Within HSE06, CsCuCdSe2 (space group Cmme) is found to have a calculated widest band gap in the vicinity of the Fermi level of 2.699 eV and a calculated occupied-unoccupied gap of 2.699 eV. Within GAM, a (10-10)-oriented surface of SrPdIn intermetallic (space group P-62m, hexagonal) (film 6.5 angstroms in thickness) is found to have an electron work function of 2.7 eV. In the lab, TaB2 (P6/mmm) shows a work function of 4.09 eV (298 K). Within HSE06, a (100)-oriented surface of tantalum diboride (TaB2) (space group I4_1/amd, tetragonal) (film 7.9 angstroms in thickness) is found to have an electron work function of 5.1 eV. Measurements on CeO2 (Fm-3m) find an ionisation energy of 7.55 eV (film, (111) face, photoelectron spectroscopy). A (111)-oriented surface of ceria (cerium dioxide) (space group Fm-3m, cubic) (film 12.5 angstroms in thickness) was studied in r2SCAN+SOC, where its IP equals 6.5 eV. InSiS3 (space group P-31m) was studied in MS1, where its effective mass of electrons equals 0.26 mₑ. A sheet of Sn2O3 (space group C2/m) (2 layers) was studied in rVV10, where its effective mass of electrons equals 0.52 mₑ. Within r²SCAN, Cs4H3Br (space group Pmmm, orthorhombic) is found to have a calculated widest band gap in the vicinity of the Fermi level of 2.940 eV and a calculated occupied-unoccupied gap of 2.940 eV. Within PBEsol, the (11-20) surface of TaCrGaC (space group P-3m1) (4.5 Å film) is found to have a γ_surf of 2.7 J/m^2. Germanium at the boron position in magnesium boron nitride (Mg3BN3) (space group P6_3/mmc, hexagonal) (sublattice concentration 1/8) was studied in HSE06, where its unit cell dimension a equals 3.541 Å, its unit-cell parameter c equals 16.21 Å, its mean distance between the dopant and its 2 nearest neighbours equals 1.751 Å and its change in cell volume per atom equals 1.575 %. A neutral Ti interstitial in Ti3InN2 (space group P63/mmc) (48-atom cell) was studied in r²SCAN, where its electronic density of states near the Fermi level (within about 0.4 eV) equals 0.510 states/eV per atom. Within PBEsol, a (110) surface slab of La3RhAu intermetallic (approximately 12 Å thick, indexed in the ordered unit cell, with Lu on the outermost La sites) is found to have an electron work function of 3.2 eV. MgH4O2Br2 (space group C2/m) was studied in PBEsol (remark: doubtful), where its b-axis length equals 8.510 Å. Within PET-MAD-S 1.6 (machine-learned potential), a neutral indium vacancy in Ir7In intermetallic (space group Fm-3m, cubic) (32-atom simulation cell, In-rich chemical potentials) is found to have a defect formation enthalpy ΔHf of 1.4 eV. A (110)-oriented surface of MnAuCuAl intermetallic (space group F-43m, cubic) (film 8.6 angstroms in thickness) was studied in LDA (remark: doubtful: it includes the strain energy of another functional's geometry), where its γ_surf equals 1.9 J/m^2. Within Stillinger-Weber (force field), Cd3Zn3S4Se2 (space group C2) (remark: without LO-TO splitting) is found to have an ω_max(Γ) of 436 cm⁻¹. Within HSE06, a neutral aluminum vacancy (site 2 of 5) in GaAl5P3As3 (space group Pm, monoclinic) (periodic cell with 24 atoms) is found to have a calculated widest band gap in the vicinity of the Fermi level of 1.242 eV and a calculated occupied-unoccupied gap of 0.000 eV. Within LDA, a neutral Ag vacancy (site 1 of 5) in PdAg15 (space group P-6m2) (32-atom cell) is found to have an electronic density of states near the Fermi level (within about 0.4 eV) of 0.302 states/eV per atom. Iron at the titanium position in CaTi2O4 (calcium titanium oxide) (space group Cmcm, orthorhombic) (sublattice concentration 1/12) was studied in r²SCAN, where its unit cell dimension a equals 3.067 Å, its b-axis length equals 9.724 Å, its unit-cell parameter c equals 10.05 Å, its mean distance between the dopant and its 6 nearest neighbours equals 2.134 Å and its change in cell volume per atom equals 0.204 %. A (001)-oriented surface of CaMg4Au2 intermetallic (space group P4_2/mnm, tetragonal) (film 6.7 angstroms in thickness) was studied in v2-sregTM (remark: doubtful), where its electronic density of states near the Fermi level (within about 0.2 eV) equals 0.538 states/eV per atom. Ta2WAl intermetallic (space group P4/mmm, tetragonal) was studied in r²SCAN, where its unit cell dimension a equals 3.334 Å and its unit-cell parameter c equals 6.037 Å. Within PBEsol, molybdenum at the vanadium position in Cd2InVAs4 (cadmium indium vanadium arsenide) (space group I-4, tetragonal) (sublattice concentration 1/4) is found to have a unit cell dimension a of 5.992 Å, a unit-cell parameter c of 11.57 Å, a mean distance between the dopant and its 4 nearest neighbours of 2.383 Å and a change in cell volume per atom of 0.622 %. Within MACE-MPA-0 (machine-learned potential), Sr2AlGeP (space group P2_1/m, monoclinic) is found to have an arithmetic mean of the Voigt and Reuss shear moduli of 18.33 GPa, an aggregate Young's modulus Y (VRH) of 47.00 GPa, a Poisson's ratio (Voigt–Reuss–Hill average) of 0.282, a polycrystalline longitudinal sound velocity of 4.147 km/s, a speed of sound (shear waves, polycrystal) of 2.286 km/s and a Debye characteristic temperature from elastic data of 247.0 K. Ca2Sc3InO8 (calcium scandium indium oxide) (space group Cm, monoclinic) was studied in SevenNet-0 (machine-learned potential), where its ΔHf equals -3.1 eV atom⁻¹. Within r2SCAN+D3(BJ), a neutral indium vacancy (next to 12 Rh) in Rh7In3 intermetallic (space group P-1, triclinic) (periodic cell with 30 atoms) is found to have an electronic density of states near the Fermi level (within about 0.4 eV) of 1.079 states/eV per atom. Fe2PtPdNi2 intermetallic (space group P4/mmm, tetragonal) was studied in HISS (remark: doubtful: the cells may be in different spin or electronic states, so their differences needn't come from the stated change), where its largest single-site spin moment (m_max) equals 3.381 μB. YMnAlS4 (yttrium manganese aluminum sulfide) (space group Imma, orthorhombic) was studied in PBEsol+DMFT (remark: not the ground state), where its largest long-lived d-shell local moment in the paramagnetic state equals 4.497 μB and its highest instantaneous on-site magnetic moment of the d electrons equals 4.541 μB. Within r²SCAN, Ga3AlN3As (space group Pm, monoclinic) is found to have a unit cell dimension a of 8.025 Å, a b-axis length of 3.343 Å and a unit-cell parameter c of 8.059 Å. Within HSE06, a (010)-oriented surface of zirconium ditelluride (ZrTe2) (space group C2/m, monoclinic) (film 5.8 angstroms in thickness) is found to have a calculated bandgap energy of 0.0 eV. Within HSE06, the (001) surface of Hf2Zr3C2N3 (space group I4/mmm) (11.4 Å film) (remark: doubtful: it includes the strain energy of another functional's geometry) is found to have a γ_surf of 1.4 J/m^2. Within r2SCAN+rVV10+SOC, a (100)-oriented surface of TlCuF3 (thallium copper fluoride) (space group I4/mcm, tetragonal) (film 5.9 angstroms in thickness) (remark: doubtful) is found to have an electronic density of states near the Fermi level (within about 0.2 eV) of 0.237 states/eV per atom. Manganese at the tungsten position in WMoGe2Si2 (space group Amm2, orthorhombic) (sublattice concentration 1/6) was studied in r²SCAN, where its electronic density of states near the Fermi level (within about 0.4 eV) equals 0.196 states/eV per atom, its spin polarization near EF equals 10.41 %, its net magnetic moment of the simulation cell (spin only) equals 1.462 μB and its largest single-site spin moment (m_max) equals 2.017 μB. Palladium at the nickel position (site 2 of 4) in RhCo5Ni4 intermetallic (space group P1, triclinic) (sublattice concentration 1/12) was studied in r²SCAN, where its substitution energy E_sub equals 0.3 eV.